Crystal  Space group  Case  Method  Remark  Calculated smallest direct gap [eV]  expt.
SiTe2  I-42d  (110) surface, 6.7 Å film  PBE0@PBE  -  2.352  -
BCT-zinc oxide(100) slab  -  5.5 Å film  HSE06@PBE  doubtful: differences from other cells or methods may come from unequal k-meshes, smearings or other settings  3.243  bulk ZnO (P63mc): band gap 3.34 eV
mercuric sulfate  Pmn2₁, no. 31  -  r²SCAN+rVV10  -  2.505  -
Li₄NCl(11-20) slab  R-3m, no. 166  3.6 Å film  HSE06@PBE  -  1.899  -
zirconia  -  (100)-oriented film, about 9 Å thick  HSE06  -  4.501  -
GeSiO4  P21/c  (010) surface, 8.7 Å film  HSE06@PBE  -  4.611  -
AlGa₂PAs₂(100) slab  I-4m2, no. 119  4.0 Å film  HSE06@PBE  -  2.425  -
HgCdS₂  R3m, no. 160  -  LAK  -  0.719  -
MoSSe  Cm, no. 8  nanosheet, 5 layers  vdW-DF  -  1.293  -
hexagonal cadmium telluride(10-10) slab  -  15.9 Å film  PBE0@PBE  -  2.464  CdTe (P63mc): band gap 1.47 eV (film, UV-Vis absorption)
wurtzite AlN  P63mc  (10-10) surface, 10.8 Å film  HSE06+D3(BJ)-ATM  -  3.970  bulk AlN (2H, P63mc): band gap 6.2 eV (300 K)
ZrSnN2Cl2  C2/m  sheet, 2 layers  optB88-vdW  -  1.350  -